## zinc-blende CdTe
DFT (PBEsol) results
computed VBM–CBM gap: 0.65 eV
experiment: band gap = 1.44 eV (β, 300 K)

## B2 CoSi
DFT (PBE) results
computed VBM–CBM gap: 0.00 eV

## thorite (ThSiO4), (110) surface plane, t_film = 10.1 Å
DFT (PBEsol) results
computed VBM–CBM gap: 4.24 eV

## BN [P-6m2, no. 187], two-dimensional structure, 3-layer slab
PBE0@PBE results
computed VBM–CBM gap: 6.45 eV
experiment: BN (P-6m2): optical gap = 5.83 eV (film, 1 layer, UV-vis absorption)

## Fe3Al, thin (110)-oriented layer, thickness of about 8 Å, with substitution of the outermost Fe by Li
DFT (PBE) results
computed VBM–CBM gap: 0.00 eV

## RbNaMg2F6 [P4/mmm, no. 123]
hybrid DFT (HSE06) results
computed VBM–CBM gap: 8.62 eV

## Co2HfSi2 [I4/mmm, no. 139], (100) surface plane, t_film = 5.6 Å
DFT (PBE) results
computed VBM–CBM gap: 0.00 eV

## BAs [P6_3/mmc, no. 194], two-dimensional structure, 3-layer slab
HSEsol results
computed VBM–CBM gap: 0.38 eV
experiment: bulk BAs (cubic (zinc blende), F-43m): band gap = 1.82 eV (single crystal, 300 K, UV-visible absorption)

## SiGe3 [P-4m2]
GFN1-xTB (tight binding) results
computed VBM–CBM gap: 0.20 eV

## LaAlNb2O8 [Cm, no. 8]
hybrid DFT (HSE06) results
computed VBM–CBM gap: 4.46 eV

## PdPt3Hg2Te6 [P-3m1, no. 164]
DFT (PBEsol) results
computed VBM–CBM gap: 0.00 eV

## InGa4N5 [C2/m, no. 12]
HSE06@PBE results
computed VBM–CBM gap: 1.55 eV
experiment: In0.20Ga0.80N (alloy, P63mc): band gap = 2.4 eV (film, 298 K, n-type, corrected for Fermi energy using interpolated electron mass, resonant Raman scattering)

## IrCu5 [C2/m, no. 12], (100) surface plane, t_film = 18.8 Å
DFT (r2SCAN) results
computed VBM–CBM gap: 0.00 eV

## HgZnS2 [P3m1, no. 156], (11-20) surface plane, t_film = 5.9 Å
HSE06@PBE results
computed VBM–CBM gap: 2.79 eV

## α-PbF2
revTPSS results
computed VBM–CBM gap: 4.28 eV
experiment: PbF2 (CaF2 type, Fm-3m): band gap = 5.0 eV (approximate)

## Mg2ZnCdSn4O12 [Pm, no. 6]
HSE06@PBE results
computed VBM–CBM gap: 2.88 eV